Simulation summary

With DFT-r2SCAN, we obtain for Fe2 Li1 Rb2 S4 [C2/m, #12] a calculated band-gap energy of 1.04 eV.

Calculations on Cs2SrMgBi2 [Pmc21] with DFT-HSE06 yield a calculated band-gap energy of 0.73 eV.

With DFT-HSE06, we obtain for marcasite-type iron diselenide a calculated band-gap energy of 1.59 eV. When FeSe2 (Pnnm) is measured, the band gap is 0.9 eV.

Calculations on copper monoiodide (CuI) [P-3m1, #164] with DFT-HSE06 yield a calculated band-gap energy of 2.95 eV. In the lab, CuI (sphalerite, F-43m) shows a band gap of 3.06 eV (298 K).

With DD-r2SCANH, we obtain for aluminium metaphosphate (AlP3O9) [C2/c, #15] a calculated band-gap energy of 10.42 eV.

With DFT-HSE06, we obtain for vanadium(III) oxide hydroxide (VO(OH)) [Pmn2_1, #31] a calculated band-gap energy of 1.85 eV.

Calculations on Ag1 Au1 I6 Rb2 [I4/mmm, #139] with DFT-HSE06 yield a calculated band-gap energy of 0.77 eV.

With DD-r2SCANH with spin-orbit coupling, we obtain for C4 Cu1 Na3 [R3m, #160] a calculated band-gap energy of 5.05 eV.

Calculations on Cs2KP [P63/mmc] with GW (G₀W₀@r2SCAN) yield a calculated band-gap energy of 0.84 eV.

With HSEsol, we obtain for CsCl-type ruthenium monosilicide a calculated band-gap energy of 0.00 eV. When RuSi (P213) is measured, the band gap is 0.31 eV (activated resistivity).

With DFT-HSE06, we obtain for BeP2O6 [P6/mcc] a calculated band-gap energy of 7.69 eV.

Calculations on BiB2AsO6 [P21] with DD-RSH-CAM with spin-orbit coupling yield a calculated band-gap energy of 7.85 eV.

With GW (G₀W₀@r2SCAN), we obtain for ordered Rb0.5K1.5O [P-4m2, #115] (start: r²SCAN) a calculated band-gap energy of 3.36 eV.

With DFT-r2SCAN, we obtain for La2Ni2O5 [C2/c] a calculated band-gap energy of 1.24 eV.

Calculations on Bi1 Cl3 Cs4 Zn1 [P3m1, #156] with DFT-HSE06 yield a calculated band-gap energy of 0.00 eV.

With DFT-HSE06, we obtain for Be1 C2 O6 Zn1 [I-42d, #122] a calculated band-gap energy of 5.22 eV.

Calculations on Ag1 Lu1 O1 Se1 [P4bm, #100] with DFT-HSE06 yield a calculated band-gap energy of 2.20 eV.

With DFT-r2SCAN, we obtain for Bi1 La1 Rh1 [F-43m, #216] a calculated band-gap energy of 0.00 eV.

Calculations on lithium silicofluoride (Li2SiF6) [P312, #149] with an optimally tuned hybrid yield a calculated band-gap energy of 14.94 eV.

With DD-r2SCANH with spin-orbit coupling, we obtain for K2NiPt2S4 [Fmmm] a calculated band-gap energy of 2.07 eV.

With DD-r2SCANH with spin-orbit coupling, we obtain for Mg2NbN3 [C2/m] a calculated band-gap energy of 1.89 eV.

With DFT-r2SCAN, we obtain for Ca9 Na1 [P4/mmm, #123] a calculated band-gap energy of 0.00 eV.

Calculations on K2NiF4-type Cs2CdCl4 [I4/mmm] with DFT-HSE06 yield a calculated band-gap energy of 4.55 eV. In experiments on Cs2CdCl4 (Ruddlesden-Popper n=1, I4/mmm), the optical gap is 4.91 eV (nanostructure, 11 nm, diffuse reflectance UV-vis).

Calculations on F6 Pa1 Tl1 [R-3m, #166] with DD-r2SCANH with spin-orbit coupling yield a calculated band-gap energy of 7.09 eV.